Relaxed structures from a DFT study of Nb on Si's site in HfSiO4 (I41/amd)

They can include metastable forms and reference structures, such as a clean host or a free molecule. Learned potentials proposed many of the starting structures, and made any amorphous part.

A periodic cell (Hf16NbO64Si15, charge -3, net moment 2 μB), relaxed in HSE06:
96
Lattice="6.5812 -6.5812 5.9708 6.5812 6.5812 5.9708 -6.5812 -6.5812 5.9708" pbc="T T T"
O -1.209 -1.654 2.656
O 1.217 -1.626 2.681
Si -0.004 -1.65 3.742
Hf 3.216 1.628 3.767
O 3.393 -0.438 4.103
O 3.208 -2.843 4.189
O 0.056 -2.868 4.815
O -0.106 -0.447 4.812
Hf 0.042 -4.96 5.243
Si 3.25 -1.598 5.229
O 2.092 -5.149 5.593
O -4.476 -4.922 5.615
O -2.071 -4.967 5.659
O 4.461 -4.87 5.687
O 2.137 1.644 5.724
O 4.541 1.622 5.679
O 2.018 -1.239 6.187
O 4.477 -1.679 6.29
Si -3.299 -4.951 6.722
Hf 0.05 -1.665 6.722
Hf 6.583 -1.699 6.692
Hf 6.593 4.957 6.682
Si 3.249 -4.757 6.827
Si 3.35 1.61 6.778
O 6.692 -6.229 6.983
O 6.617 -3.667 6.972
O -0.128 -3.753 7.127
O 6.589 0.422 7.145
O 0.006 -6.161 7.156
O 2.437 -3.389 7.173
O 6.585 2.854 7.15
O -3.319 -6.172 7.778
O 3.183 -6.105 7.812
O -3.319 -3.747 7.81
O 3.332 2.854 7.824
O 3.366 0.402 7.856
Hf -3.298 -8.235 8.224
Hf 3.292 -8.186 8.211
Si -0.008 -4.936 8.234
O 4.327 -3.996 8.201
Hf 3.318 -1.841 8.164
Si 6.589 1.634 8.213
Nb 6.064 -4.99 8.432
O -1.212 -8.212 8.613
O 1.221 -8.201 8.615
O -1.213 -1.71 8.623
O 1.214 -1.628 8.611
O 5.391 -1.606 8.631
O 7.818 -1.67 8.655
O -1.227 -4.953 9.302
O 1.204 -4.915 9.312
O 5.397 1.65 9.315
O 7.806 1.632 9.28
O 7.783 -5.004 9.466
Si 0.004 -8.207 9.68
Si 0.006 -1.665 9.68
Si 6.589 -1.671 9.708
Hf 3.303 1.6 9.714
Hf 3.425 -4.985 9.827
Hf 9.865 1.623 9.797
O 3.303 -9.463 10.126
O 3.298 -7.06 10.143
O 3.235 -2.877 10.136
O 9.885 -2.879 10.146
O 9.918 -0.477 10.112
O 3.285 -0.443 10.169
O 0.017 -9.431 10.704
O -0.025 -0.448 10.722
O 0.005 -7.014 10.773
O 0.009 -2.864 10.775
O 6.586 -2.84 10.835
O 6.577 -0.448 10.784
Si 3.308 -8.271 11.213
Hf 0.014 -4.942 11.197
Si 3.282 -1.663 11.203
Si 9.877 -1.659 11.208
Hf 0.006 -11.509 11.253
Hf 6.62 -4.947 11.265
O 2.071 -4.959 11.689
O 4.502 -4.939 11.697
O 4.514 -8.264 12.289
O 2.094 -8.234 12.282
O 2.087 -1.697 12.292
O 4.499 -1.681 12.277
O 8.662 -1.668 12.275
O 11.077 -1.639 12.29
Hf 6.58 -1.651 12.69
Si 3.28 -4.95 12.758
O 6.515 -6.175 13.172
O 6.572 -3.71 13.181
O 3.294 -6.175 13.809
O 3.288 -3.732 13.821
Hf 3.301 -8.253 14.191
Si 6.564 -4.949 14.227
O 7.804 -4.956 15.262
O 5.355 -4.933 15.305

A periodic cell (Hf16NbO64Si15, charge -4, net moment 1 μB), relaxed in HSE06 with forces of up to 0.13 eV/Å left:
96
Lattice="6.5812 -6.5812 5.9708 6.5812 6.5812 5.9708 -6.5812 -6.5812 5.9708" pbc="T T T"
O -1.247 -1.669 2.644
O 1.169 -1.69 2.65
Si -0.045 -1.688 3.722
Hf 3.225 1.58 3.776
O 3.212 -2.919 4.131
O 3.285 -0.505 4.144
O -0.076 -2.905 4.788
O -0.085 -0.502 4.821
Hf 0.037 -5.034 5.161
Si 3.204 -1.723 5.209
O 1.935 -5.164 5.437
O 4.411 -4.98 5.477
O -2.148 -4.968 5.619
O 4.468 1.595 5.64
O -4.568 -4.89 5.671
O 2.061 1.613 5.742
O 2.001 -1.667 6.279
O 4.411 -1.71 6.285
Hf 6.469 -1.857 6.619
Si -3.327 -4.987 6.72
Hf -0.087 -1.723 6.69
Hf 6.555 4.918 6.66
Si 3.289 1.628 6.759
O 6.696 -6.253 6.922
O -0.056 -6.227 7.146
Si 4.29 -4.792 7.089
O -0.014 -3.797 7.099
O 6.508 0.369 7.066
O 6.467 2.808 7.058
O -3.333 -6.231 7.759
O -3.287 -3.808 7.828
O 3.262 -3.713 7.823
O 3.28 0.404 7.814
O 3.292 2.858 7.807
O 3.528 -6.114 7.854
Nb 6.573 -4.585 7.984
Si 6.477 1.592 8.13
Hf -3.337 -8.311 8.213
Hf 3.273 -8.169 8.189
Si -0.013 -4.996 8.184
O 7.438 -2.794 8.204
Hf 3.277 -1.683 8.223
O -1.274 -1.801 8.547
O -1.255 -8.302 8.586
O 1.193 -8.255 8.587
O 1.173 -1.729 8.585
O 5.363 -1.593 8.613
O 8.046 -0.855 9.182
O 5.278 1.584 9.225
O 7.682 1.763 9.163
O -1.226 -4.997 9.268
O 1.196 -5.002 9.265
O 7.85 -5.166 9.499
O 5.31 -4.859 9.492
Si -0.035 -8.278 9.638
Si -0.07 -1.76 9.623
Si 6.702 -1.66 9.604
Hf 3.256 1.639 9.718
Hf 3.267 -4.961 9.76
Hf 9.692 1.503 9.778
O 3.219 -9.449 10.108
O 3.216 -7.039 10.131
O 3.247 -2.872 10.124
O 10.237 -0.508 10.125
O 3.205 -0.449 10.146
O 9.772 -2.904 10.156
O -0.039 -9.501 10.705
O -0.057 -7.072 10.706
O -0.041 -2.949 10.722
O -0.046 -0.544 10.669
O 6.678 -2.859 10.759
O 6.302 -0.518 10.82
Hf -0.087 -11.623 11.078
Si 3.217 -8.255 11.203
Hf -0.042 -5.018 11.168
Hf 6.577 -4.98 11.177
Si 3.249 -1.674 11.2
Si 9.885 -1.649 11.188
O 2.026 -4.981 11.624
O 4.451 -4.979 11.68
O 4.433 -8.281 12.245
O 1.994 -8.235 12.26
O 2.032 -1.724 12.256
O 4.44 -1.737 12.284
O 11.064 -1.743 12.296
O 8.662 -1.558 12.253
Hf 6.539 -1.672 12.598
Si 3.231 -4.993 12.727
O 6.544 -6.214 13.097
O 6.567 -3.755 13.069
O 3.243 -6.221 13.759
O 3.197 -3.758 13.754
Si 6.531 -4.975 14.138
Hf 3.081 -8.29 14.237
O 7.774 -4.971 15.196
O 5.307 -4.946 15.172

A periodic cell (Hf16NbO64Si15, charge -5, net moment 2 μB), relaxed in HSE06 with forces of up to 0.16 eV/Å left:
96
Lattice="6.5812 -6.5812 5.9708 6.5812 6.5812 5.9708 -6.5812 -6.5812 5.9708" pbc="T T T"
O -1.261 -1.713 2.656
O 1.169 -1.699 2.652
Si -0.05 -1.683 3.717
Hf 3.229 1.571 3.777
O 3.21 -2.939 4.126
O 3.289 -0.521 4.141
O -0.082 -2.889 4.798
O -0.092 -0.482 4.797
Hf 0.018 -5.02 5.171
Si 3.204 -1.741 5.204
O 1.914 -5.178 5.449
O 4.391 -4.992 5.478
O -2.17 -4.949 5.621
O 4.47 1.579 5.646
O -4.598 -4.934 5.695
O 2.062 1.614 5.726
O 1.998 -1.675 6.266
O 4.41 -1.719 6.281
Hf 6.464 -1.937 6.628
Hf 6.55 4.899 6.64
Si -3.342 -4.993 6.727
Hf -0.093 -1.712 6.682
Si 3.282 1.624 6.754
O 6.591 -6.334 6.918
O 6.455 2.794 7.05
Si 4.355 -4.784 7.097
O -0.015 -3.796 7.098
O 6.548 0.368 7.081
O -0.065 -6.22 7.152
O -3.319 -6.24 7.76
O -3.326 -3.807 7.828
O 3.296 -3.718 7.822
O 3.266 0.4 7.81
O 3.274 2.852 7.807
O 3.588 -6.112 7.868
Nb 6.684 -4.536 7.87
Si 6.473 1.592 8.133
Hf -3.343 -8.326 8.21
Hf 3.279 -8.163 8.188
Si -0.002 -4.991 8.19
Hf 3.3 -1.692 8.224
O 7.469 -2.634 8.361
O -1.276 -1.823 8.532
O -1.259 -8.298 8.578
O 1.191 -8.248 8.581
O 1.177 -1.743 8.569
O 5.356 -1.548 8.636
O 5.264 1.583 9.221
O 7.661 1.824 9.177
O -1.222 -4.997 9.268
O 1.213 -5.008 9.259
O 8.101 -0.727 9.314
O 7.873 -5.164 9.465
O 5.328 -4.732 9.483
Si -0.039 -8.282 9.632
Si -0.068 -1.785 9.603
Si 6.736 -1.615 9.608
Hf 3.322 -4.954 9.747
Hf 3.241 1.633 9.713
Hf 9.655 1.454 9.793
O 3.193 -9.46 10.113
O 3.212 -7.047 10.132
O 3.23 -2.864 10.122
O 10.306 -0.523 10.137
O 9.761 -2.906 10.165
O 3.198 -0.443 10.152
O -0.031 -0.567 10.64
O -0.048 -9.522 10.668
O -0.062 -7.082 10.703
O -0.039 -2.973 10.703
O 6.704 -2.81 10.793
O 6.27 -0.489 10.833
Hf -0.113 -11.649 11.065
Hf 6.57 -4.94 11.119
Si 3.21 -8.262 11.205
Hf -0.027 -5.038 11.174
Si 3.246 -1.672 11.2
Si 9.889 -1.651 11.192
O 2.037 -4.983 11.616
O 4.459 -5.002 11.682
O 4.433 -8.281 12.233
O 1.988 -8.258 12.267
O 11.057 -1.783 12.302
O 2.035 -1.728 12.259
O 4.436 -1.745 12.283
O 8.671 -1.528 12.261
Hf 6.537 -1.662 12.596
Si 3.233 -5.003 12.723
O 6.546 -6.216 13.084
O 6.563 -3.753 13.065
O 3.197 -3.767 13.746
O 3.228 -6.232 13.754
Si 6.521 -4.98 14.124
Hf 3.026 -8.284 14.266
O 5.292 -4.961 15.154
O 7.765 -4.981 15.186

A periodic cell (Hf16NbO64Si15, charge -5), relaxed in HSE06 with forces of up to 0.23 eV/Å left:
96
Lattice="6.5812 -6.5812 5.9708 6.5812 6.5812 5.9708 -6.5812 -6.5812 5.9708" pbc="T T T"
O -1.249 -1.679 2.649
O 1.177 -1.712 2.663
Si -0.045 -1.689 3.721
Hf 3.218 1.579 3.779
O 3.208 -2.923 4.132
O 3.279 -0.51 4.138
O -0.085 -2.898 4.795
O -0.086 -0.495 4.809
Hf 0.027 -5.033 5.159
Si 3.189 -1.723 5.206
O 1.924 -5.181 5.436
O 4.387 -4.958 5.472
O -2.148 -4.965 5.622
O 4.463 1.589 5.644
O -4.561 -4.903 5.666
O 2.058 1.607 5.748
O 1.983 -1.665 6.267
O 4.385 -1.688 6.292
Hf 6.432 -1.94 6.643
Si -3.327 -4.996 6.72
Hf -0.096 -1.717 6.689
Hf 6.559 4.925 6.658
Si 3.286 1.631 6.763
O 6.745 -6.298 6.95
Si 4.342 -4.718 7.085
O -0.015 -3.8 7.097
O 6.521 0.37 7.076
O 6.462 2.805 7.055
O -0.068 -6.227 7.152
O -3.324 -6.241 7.755
O 3.566 -6.093 7.848
O -3.302 -3.815 7.825
O 3.233 -3.708 7.823
O 3.274 0.408 7.82
O 3.289 2.864 7.805
Nb 6.591 -4.527 7.936
Si 6.473 1.596 8.13
Hf -3.336 -8.322 8.211
Hf 3.279 -8.144 8.183
Si -0.016 -4.996 8.186
Hf 3.29 -1.683 8.231
O 7.491 -2.723 8.265
O -1.274 -1.816 8.54
O -1.256 -8.314 8.581
O 1.191 -8.253 8.583
O 1.174 -1.733 8.58
O 5.365 -1.544 8.646
O 5.273 1.587 9.226
O 7.673 1.791 9.166
O -1.231 -4.99 9.264
O 1.197 -5.014 9.257
O 8.081 -0.802 9.262
O 7.861 -5.138 9.497
O 5.315 -4.847 9.46
Si -0.037 -8.289 9.641
Si -0.07 -1.784 9.617
Si 6.726 -1.646 9.605
Hf 3.275 -4.962 9.733
Hf 3.242 1.643 9.718
Hf 9.682 1.482 9.781
O 3.215 -9.449 10.106
O 3.207 -7.04 10.128
O 3.253 -2.873 10.121
O 10.281 -0.51 10.128
O 9.773 -2.899 10.163
O 3.2 -0.45 10.153
O -0.044 -9.519 10.691
O -0.081 -7.068 10.683
O -0.035 -2.976 10.705
O -0.039 -0.574 10.667
O 6.686 -2.848 10.766
O 6.296 -0.511 10.833
Hf -0.101 -11.658 11.117
Si 3.204 -8.258 11.201
Hf -0.04 -5.038 11.174
Hf 6.579 -4.969 11.15
Si 3.253 -1.679 11.2
Si 9.891 -1.641 11.187
O 2.031 -4.983 11.614
O 4.454 -4.984 11.667
O 4.428 -8.275 12.234
O 1.985 -8.254 12.259
O 2.043 -1.745 12.258
O 4.444 -1.745 12.282
O 11.063 -1.747 12.298
O 8.669 -1.54 12.253
Hf 6.541 -1.673 12.598
Si 3.233 -4.999 12.716
O 6.54 -6.214 13.091
O 6.564 -3.76 13.066
O 3.231 -6.229 13.746
O 3.201 -3.768 13.747
Si 6.524 -4.979 14.141
Hf 3.047 -8.295 14.24
O 5.294 -4.959 15.163
O 7.773 -4.979 15.188

A periodic cell (Hf16NbO64Si15, charge +1), relaxed in DD-RSH-CAM:
96
Lattice="6.5812 -6.5812 5.9708 6.5812 6.5812 5.9708 -6.5812 -6.5812 5.9708" pbc="T T T"
O -1.202 -1.623 2.651
O 1.202 -1.622 2.652
Si 0 -1.641 3.729
Hf 3.376 1.644 3.782
O 3.296 -2.849 4.154
O 3.308 -0.435 4.155
O 0.001 -2.844 4.804
O 0 -0.418 4.793
Hf -0.001 -4.937 5.224
Si 3.294 -1.643 5.225
O -2.093 -4.937 5.645
O 2.094 -4.937 5.644
O -4.519 -4.938 5.658
O 4.519 -4.936 5.657
O 2.099 1.645 5.709
O 4.515 1.645 5.662
O 2.088 -1.64 6.297
O 4.502 -1.63 6.296
Si -3.296 -4.937 6.721
Si 3.296 -4.937 6.721
Hf -0.001 -1.663 6.705
Hf 6.582 -1.56 6.666
Hf 6.582 4.85 6.668
Si 3.312 1.645 6.753
O 6.579 -6.248 6.989
O 6.582 -3.625 6.991
O 0 -6.137 7.12
O 0 -3.737 7.12
O 6.581 0.454 7.141
O 6.582 2.836 7.141
O -3.313 -6.139 7.798
O 3.315 -6.138 7.798
O -3.314 -3.735 7.799
O 3.314 -3.735 7.799
O 3.323 0.438 7.819
O 3.323 2.851 7.819
Hf -3.293 -8.225 8.21
Hf 3.293 -8.225 8.213
Si 0 -4.937 8.192
Nb 6.581 -4.937 8.211
Hf 3.293 -1.648 8.211
Si 6.582 1.645 8.228
O -1.207 -8.195 8.601
O 1.207 -8.195 8.601
O -1.206 -1.679 8.601
O 1.207 -1.679 8.601
O 5.38 -1.67 8.622
O 7.783 -1.669 8.622
O -1.19 -4.936 9.28
O 1.191 -4.937 9.279
O 5.38 1.644 9.3
O 7.782 1.644 9.301
O 5.27 -4.937 9.431
O 7.893 -4.94 9.43
Si 0 -8.207 9.667
Si 0 -1.668 9.667
Si 6.581 -1.651 9.7
Hf 3.308 1.645 9.715
Hf 9.854 1.645 9.712
Hf 3.205 -4.937 9.755
O 3.285 -9.43 10.124
O 3.275 -7.016 10.126
O 3.275 -2.857 10.125
O 9.888 -2.856 10.125
O 3.285 -0.443 10.124
O 9.878 -0.443 10.124
O 0 -9.42 10.711
O 0 -0.454 10.71
O 0 -7.003 10.757
O 0 -2.87 10.758
O 6.582 -2.875 10.762
O 6.581 -0.45 10.776
Hf 0.001 -11.518 11.076
Si 3.288 -8.224 11.195
Hf 0.001 -4.937 11.196
Si 3.288 -1.649 11.195
Si 9.875 -1.649 11.196
Hf 6.581 -4.938 11.315
O 2.066 -4.937 11.634
O 4.484 -4.937 11.682
O 2.08 -8.211 12.265
O 4.494 -8.222 12.267
O 2.08 -1.661 12.265
O 4.494 -1.652 12.267
O 8.67 -1.651 12.268
O 11.083 -1.663 12.266
Si 3.269 -4.937 12.724
Hf 6.581 -1.629 12.678
O 6.582 -6.147 13.121
O 6.582 -3.727 13.12
O 3.258 -6.144 13.79
O 3.258 -3.73 13.79
Hf 3.288 -8.23 14.179
Si 6.581 -4.937 14.181
O 5.371 -4.937 15.242
O 7.792 -4.937 15.242

A periodic cell (Hf16NbO64Si15, net moment 1 μB), relaxed in DD-RSH-CAM with forces of up to 0.18 eV/Å left:
96
Lattice="6.5812 -6.5812 5.9708 6.5812 6.5812 5.9708 -6.5812 -6.5812 5.9708" pbc="T T T"
O -1.19 -1.601 2.634
O 1.212 -1.618 2.666
Si -0.001 -1.637 3.728
Hf 3.326 1.637 3.794
O 3.325 -0.444 4.149
O 3.302 -2.854 4.16
O -0.005 -2.853 4.792
O -0.046 -0.446 4.822
Hf 0 -4.935 5.222
Si 3.293 -1.643 5.223
O 4.49 -4.981 5.625
O -4.489 -4.889 5.625
O -2.082 -4.929 5.654
O 2.084 -4.94 5.653
O 4.516 1.645 5.664
O 2.104 1.661 5.747
O 2.082 -1.635 6.286
O 4.492 -1.611 6.298
Si -3.298 -4.933 6.719
Si 3.298 -4.937 6.719
Hf -0.008 -1.661 6.694
Hf 6.574 -1.607 6.651
Hf 6.591 4.901 6.652
Si 3.326 1.651 6.766
O 6.719 -6.235 6.891
O 6.446 -3.632 6.89
O 0.002 -6.134 7.12
O -0.001 -3.736 7.12
O 6.577 0.447 7.139
O 6.585 2.847 7.14
O -3.315 -6.147 7.78
O 3.333 -6.126 7.811
O -3.334 -3.744 7.812
O 3.318 -3.724 7.781
O 3.332 0.443 7.83
O 3.346 2.863 7.826
Hf -3.295 -8.222 8.208
Hf 3.306 -8.211 8.21
Si 0 -4.935 8.199
Nb 6.581 -4.933 8.208
Hf 3.295 -1.648 8.209
Si 6.582 1.647 8.217
O -1.204 -8.183 8.586
O 1.217 -8.17 8.59
O -1.216 -1.7 8.591
O 1.204 -1.686 8.586
O 5.37 -1.671 8.636
O 7.773 -1.686 8.605
O -1.2 -4.938 9.278
O 1.2 -4.931 9.277
O 5.382 1.647 9.296
O 7.78 1.644 9.297
O 7.882 -5.075 9.525
O 5.28 -4.8 9.526
Si 0.005 -8.19 9.649
Si -0.005 -1.679 9.651
Si 6.583 -1.652 9.698
Hf 9.856 1.639 9.719
Hf 3.307 1.655 9.722
Hf 3.254 -4.927 9.768
O 3.301 -9.416 10.111
O 3.286 -7.01 10.132
O 9.877 -2.859 10.131
O 3.257 -2.846 10.119
O 9.863 -0.455 10.111
O 3.281 -0.434 10.13
O 0.014 -9.412 10.667
O -0.014 -0.457 10.669
O -0.002 -7 10.752
O 0.001 -2.869 10.753
O 6.629 -2.845 10.79
O 6.587 -0.437 10.764
Hf 0.002 -11.515 11.095
Si 3.288 -8.222 11.193
Hf 0.001 -4.934 11.195
Si 3.289 -1.646 11.193
Si 9.876 -1.648 11.194
Hf 6.58 -4.937 11.293
O 2.066 -4.934 11.635
O 4.478 -4.949 11.72
O 2.075 -8.221 12.255
O 4.481 -8.236 12.276
O 2.09 -1.677 12.268
O 4.501 -1.656 12.256
O 8.682 -1.635 12.276
O 11.088 -1.649 12.257
Si 3.255 -4.94 12.738
Hf 6.589 -1.629 12.666
O 6.581 -6.152 13.126
O 6.583 -3.718 13.125
O 3.235 -6.152 13.797
O 3.248 -3.731 13.801
Hf 3.276 -8.239 14.177
Si 6.581 -4.935 14.179
O 5.365 -4.936 15.233
O 7.798 -4.934 15.232

A periodic cell (Hf16NbO64Si15, charge -1, net moment 2 μB), relaxed in DD-RSH-CAM with forces of up to 0.12 eV/Å left:
96
Lattice="6.5812 -6.5812 5.9708 6.5812 6.5812 5.9708 -6.5812 -6.5812 5.9708" pbc="T T T"
O -1.203 -1.604 2.652
O 1.204 -1.603 2.653
Si 0 -1.635 3.724
Hf 3.298 1.644 3.821
O 3.289 -2.845 4.154
O 3.314 -0.442 4.158
O 0 -2.858 4.785
O -0.001 -0.464 4.838
Hf 0 -4.937 5.225
Si 3.294 -1.644 5.225
O -4.474 -4.937 5.614
O 4.473 -4.937 5.613
O -2.08 -4.937 5.664
O 2.079 -4.937 5.665
O 4.524 1.645 5.676
O 2.113 1.646 5.802
O 2.092 -1.647 6.295
O 4.495 -1.624 6.292
Hf 6.581 -1.639 6.629
Hf 6.581 4.929 6.63
Si -3.302 -4.937 6.726
Si 3.302 -4.937 6.726
Hf 0 -1.662 6.694
O 6.579 -6.247 6.802
O 6.581 -3.624 6.8
Si 3.346 1.645 6.789
O 0 -6.134 7.115
O 0 -3.74 7.115
O 6.582 0.443 7.147
O 6.582 2.847 7.147
O -3.332 -6.141 7.797
O 3.333 -6.14 7.798
O -3.334 -3.734 7.798
O 3.333 -3.733 7.797
O 3.362 0.431 7.845
O 3.363 2.858 7.845
Hf -3.304 -8.213 8.211
Hf 3.305 -8.213 8.21
Si 0 -4.937 8.201
Nb 6.582 -4.934 8.21
Hf 3.304 -1.66 8.21
Si 6.581 1.645 8.219
O -1.213 -8.156 8.575
O 1.214 -8.156 8.576
O -1.213 -1.718 8.576
O 1.214 -1.718 8.576
O 5.378 -1.688 8.623
O 7.785 -1.688 8.622
O -1.201 -4.937 9.273
O 1.202 -4.937 9.274
O 5.384 1.644 9.306
O 7.778 1.644 9.306
Si 0 -8.171 9.632
O 5.27 -4.938 9.619
O 7.893 -4.943 9.62
Si 0 -1.702 9.633
Si 6.581 -1.658 9.694
Hf 3.306 1.645 9.727
Hf 9.856 1.644 9.728
Hf 3.284 -4.937 9.79
O 3.292 -9.426 10.125
O 3.269 -7.023 10.128
O 3.269 -2.85 10.128
O 9.893 -2.851 10.128
O 3.292 -0.447 10.125
O 9.871 -0.447 10.125
O 0 -9.405 10.618
O 0.001 -0.468 10.619
O 0 -6.994 10.745
O 0 -2.879 10.746
O 6.582 -2.83 10.806
O 6.581 -0.436 10.756
Hf -0.001 -11.518 11.102
Si 3.288 -8.225 11.196
Hf 0 -4.936 11.195
Si 3.288 -1.649 11.196
Si 9.875 -1.649 11.195
Hf 6.582 -4.938 11.289
O 2.058 -4.937 11.646
O 4.468 -4.937 11.773
O 2.086 -8.205 12.263
O 4.489 -8.229 12.267
O 2.087 -1.668 12.264
O 11.076 -1.668 12.263
O 4.49 -1.646 12.266
O 8.673 -1.645 12.266
Hf 6.582 -1.631 12.664
Si 3.235 -4.937 12.759
O 6.582 -6.162 13.138
O 6.581 -3.712 13.137
O 3.219 -6.15 13.815
O 3.219 -3.723 13.816
Hf 3.277 -8.241 14.182
Si 6.582 -4.937 14.181
O 5.356 -4.937 15.224
O 7.807 -4.936 15.225

A periodic cell (Hf16NbO64Si15, charge -2, net moment 1 μB), relaxed in DD-RSH-CAM with forces of up to 0.22 eV/Å left:
96
Lattice="6.5812 -6.5812 5.9708 6.5812 6.5812 5.9708 -6.5812 -6.5812 5.9708" pbc="T T T"
O -1.215 -1.667 2.669
O 1.194 -1.623 2.674
Si -0.013 -1.66 3.745
Hf 3.277 1.635 3.782
O 3.364 -0.438 4.118
O 3.219 -2.832 4.176
O 0.036 -2.87 4.814
O -0.076 -0.465 4.822
Hf 0.042 -4.955 5.25
Si 3.251 -1.605 5.226
O 2.102 -5.097 5.602
O -4.493 -4.954 5.639
O -2.088 -4.962 5.665
O 4.46 -4.871 5.672
O 2.145 1.637 5.734
O 4.536 1.632 5.676
O 2.025 -1.334 6.212
O 4.464 -1.665 6.291
Si -3.305 -4.951 6.728
Hf 0.027 -1.665 6.728
Hf 6.575 -1.649 6.672
Hf 6.575 4.914 6.687
Si 3.276 -4.792 6.825
Si 3.352 1.622 6.779
O 6.624 -3.634 6.947
O 6.56 -6.241 7.03
O -0.078 -3.754 7.133
O 6.589 0.442 7.14
O 0.007 -6.152 7.152
O 6.58 2.847 7.155
O 2.546 -3.447 7.32
O -3.324 -6.157 7.795
O 3.17 -6.122 7.805
O -3.322 -3.75 7.809
O 3.333 2.846 7.831
O 3.352 0.42 7.851
Hf -3.305 -8.231 8.219
Hf 3.28 -8.197 8.212
Si 0.015 -4.939 8.231
O 4.47 -4.14 8.248
Hf 3.294 -1.772 8.174
Si 6.583 1.636 8.219
Nb 6.24 -4.94 8.377
O -1.213 -8.2 8.601
O 1.202 -8.2 8.606
O -1.215 -1.687 8.631
O 1.193 -1.618 8.619
O 5.39 -1.605 8.615
O 7.801 -1.662 8.651
O -1.203 -4.943 9.294
O 1.201 -4.936 9.325
O 5.396 1.638 9.314
O 7.792 1.633 9.283
O 7.811 -4.973 9.504
Si -0.006 -8.2 9.667
Si -0.004 -1.648 9.69
Si 6.577 -1.648 9.697
Hf 3.301 1.604 9.725
Hf 3.432 -4.998 9.798
Hf 9.856 1.628 9.789
O 3.281 -9.461 10.137
O 3.306 -7.069 10.14
O 3.257 -2.876 10.12
O 9.885 -2.868 10.143
O 9.901 -0.475 10.119
O 3.28 -0.457 10.156
O 0.001 -9.416 10.69
O -0.018 -0.447 10.746
O -0.007 -7.017 10.765
O -0.003 -2.85 10.775
O 6.534 -2.869 10.758
O 6.575 -0.459 10.79
Hf -0.012 -11.492 11.217
Si 3.299 -8.269 11.212
Hf 0.031 -4.936 11.19
Si 3.275 -1.672 11.194
Si 9.866 -1.659 11.206
Hf 6.63 -4.971 11.292
O 4.499 -4.954 11.678
O 2.082 -4.948 11.68
O 4.497 -8.263 12.288
O 2.091 -8.219 12.276
O 2.078 -1.683 12.279
O 4.48 -1.679 12.27
O 8.65 -1.684 12.26
O 11.059 -1.651 12.289
Si 3.284 -4.948 12.746
Hf 6.567 -1.649 12.68
O 6.533 -6.159 13.172
O 6.571 -3.719 13.163
O 3.293 -6.161 13.802
O 3.289 -3.735 13.805
Hf 3.291 -8.247 14.192
Si 6.568 -4.938 14.223
O 5.364 -4.929 15.296
O 7.79 -4.942 15.268

A periodic cell (Hf16NbO64Si15, charge -4, net moment 1 μB), relaxed in DD-RSH-CAM with forces of up to 0.20 eV/Å left:
96
Lattice="6.5812 -6.5812 5.9708 6.5812 6.5812 5.9708 -6.5812 -6.5812 5.9708" pbc="T T T"
O -1.238 -1.667 2.646
O 1.164 -1.687 2.65
Si -0.042 -1.687 3.72
Hf 3.223 1.585 3.78
O 3.216 -2.903 4.133
O 3.282 -0.506 4.149
O -0.071 -2.897 4.781
O -0.075 -0.512 4.82
Hf 0.028 -5.034 5.153
Si 3.208 -1.717 5.211
O 1.919 -5.142 5.413
O 4.407 -4.986 5.488
O -2.158 -4.971 5.624
O 4.461 1.6 5.641
O -4.557 -4.9 5.666
O 2.071 1.617 5.75
O 2.013 -1.672 6.278
O 4.41 -1.711 6.282
Hf 6.475 -1.853 6.617
Si -3.33 -4.986 6.721
Hf -0.084 -1.724 6.688
Hf 6.559 4.918 6.651
Si 3.292 1.627 6.76
O 6.686 -6.258 6.897
O -0.049 -6.217 7.146
Si 4.274 -4.809 7.094
O -0.02 -3.802 7.102
O 6.499 0.385 7.059
O 6.468 2.804 7.06
O -3.338 -6.22 7.761
O -3.3 -3.812 7.824
O 3.287 -3.716 7.84
O 3.285 0.411 7.813
O 3.299 2.847 7.809
O 3.527 -6.115 7.869
Nb 6.559 -4.604 7.994
Si 6.476 1.593 8.127
Hf -3.336 -8.306 8.212
Hf 3.278 -8.177 8.195
Si -0.01 -4.995 8.184
O 7.4 -2.813 8.187
Hf 3.28 -1.683 8.225
O -1.262 -1.792 8.549
O -1.248 -8.292 8.586
O 1.189 -8.253 8.587
O 1.169 -1.735 8.584
O 5.367 -1.587 8.613
O 8.028 -0.891 9.153
O 5.286 1.587 9.222
O 7.675 1.74 9.154
O -1.217 -4.997 9.265
O 1.19 -4.999 9.264
O 7.851 -5.146 9.518
O 5.306 -4.871 9.514
Si -0.033 -8.273 9.634
Si -0.065 -1.763 9.619
Si 6.693 -1.667 9.604
Hf 3.258 1.637 9.717
Hf 3.271 -4.961 9.775
Hf 9.695 1.515 9.782
O 3.225 -9.446 10.112
O 3.215 -7.048 10.136
O 3.248 -2.864 10.132
O 3.21 -0.458 10.145
O 10.199 -0.509 10.131
O 9.781 -2.893 10.155
O -0.038 -9.489 10.698
O -0.052 -7.077 10.701
O -0.04 -2.943 10.717
O -0.046 -0.554 10.657
O 6.671 -2.852 10.759
O 6.323 -0.524 10.819
Hf -0.085 -11.628 11.07
Si 3.222 -8.258 11.203
Hf -0.043 -5.016 11.166
Hf 6.576 -4.981 11.182
Si 3.25 -1.671 11.201
Si 9.886 -1.651 11.191
O 2.028 -4.979 11.631
O 4.437 -4.981 11.692
O 4.431 -8.28 12.242
O 2.007 -8.242 12.258
O 2.041 -1.717 12.254
O 4.435 -1.724 12.282
O 11.061 -1.736 12.292
O 8.673 -1.571 12.256
Hf 6.541 -1.67 12.597
Si 3.224 -4.988 12.734
O 6.548 -6.207 13.096
O 6.564 -3.761 13.071
O 3.232 -6.209 13.764
O 3.196 -3.757 13.755
Si 6.536 -4.975 14.135
Hf 3.084 -8.285 14.238
O 5.324 -4.953 15.172
O 7.77 -4.972 15.19
